Computed values

| Crystal | Symmetry | Case | Functional | Remark | Result | observed |
|---|---|---|---|---|---|---|
| triclinic Lu2HgSiO6 | P-1, #2 | - | r²SCAN+rVV10 | - | density 8.73 g/cm³; energy above competing phases 22 meV/atom; cohesive energy 6.19 eV/atom | - |
| monoclinic CaC2 (calcium dicarbide) | P2, #3 | - | r²SCAN | - | shear modulus 20 GPa; Young's modulus 52 GPa | - |
| CoNi5Si3 | Pnma | - | r²SCAN | - | formation energy -0.49 eV per atom | - |
| hexagonal VPO5 (oxovanadium(V) phosphate) | P63/m, #176 | - | r²SCAN | - | volume 13.2 Å³ per atom | VPO5 (Pnma): volume 11.87 Å³/atom (diffraction) |
| monoclinic Li3YMn2Zr2N6 | Pc, #7 | - | r²SCAN | not an altermagnet | spin polarisation of a current along its best direction 0.00 %; largest altermagnetic splitting 0.00 eV; mean altermagnetic splitting 0.000 eV | - |
| orthorhombic MgNpRuO6 | Cmm2, #35 | - | r²SCAN | the magnetic order is undecided | magnetic moment 0.00 μB per atom | - |
| tetragonal Y2PtP2S | P4/nmm, #129 | - | r²SCAN+rVV10 | - | magnetic moment 0.00 μB per atom | - |
| orthorhombic LaFeSiH | Pnma, #62 | - | r²SCAN | - | magnetic moment 0.00 μB per atom | - |
| orthorhombic Pd2Te | Pnma, #62 | - | PBEsol+DMFT at 600 K with a fixed double counting | - | magnetic ions' share of the states at the poorer edge of the gap by DMFT, taken as 0 if there is no gap or a wide band sets it 0.00 % | - |
| monoclinic Fe2O2(TeO3) | P21/c, #14 | - | r²SCAN+U | - | largest atomic moment 3.95 μB; magnetisation 0.00 T; lead of parallel spins over the best other order -128 meV per magnetic atom | - |
| orthorhombic Sc6MnNi | Imm2, #44 | spin-paired calculation | r²SCAN | - | density 4.03 g/cm³; cohesive energy 3.97 eV/atom; states at Fermi level 1.085 per eV per atom | - |
| orthorhombic NbVS4 | Pmmn, #59 | - | r²SCAN+rVV10 | the magnetic order is undecided | magnetic moment 0.00 μB per atom | - |
| hexagonal ZnCo3S8 | P63/mmc, #194 | - | r²SCAN | - | magnetic moment 0.25 μB per atom | - |
| orthorhombic VS2F | Cmcm, #63 | - | r²SCAN+rVV10 | - | magnetic moment 0.00 μB per atom | - |
| monoclinic Ni2Mn3O8 | C2/m, #12 | - | r²SCAN | - | bulk modulus 161 GPa | - |
| trigonal CdSb4Se4 | P-3m1, #164 | - | r²SCAN+rVV10 | - | formation energy -0.29 eV per atom | - |